When CrFeCoSi (space group F-43m) is calculated with SevenNet-0 (machine-learned potential) (remark: without LO-TO splitting), the top zone-centre optical mode is 336 cm⁻¹.

When HfSc3Co2 (space group Fmm2) is calculated with HSE06 (remark: without LO-TO splitting), the top zone-centre optical mode is 248 cm⁻¹.

When LuPd2Ag (space group P4/mmm) is calculated with PET-OMat-S (machine-learned potential) (remark: without LO-TO splitting), the top zone-centre optical mode is 166 cm⁻¹.

When CdO (rocksalt, Fm-3m) is measured, the highest zone-centre phonon is 262 cm⁻¹ (infrared measurements). We ran r2SCAN on CdO (space group Pm-3n) (remark: without LO-TO splitting) and found that its top zone-centre optical mode is 559 cm⁻¹.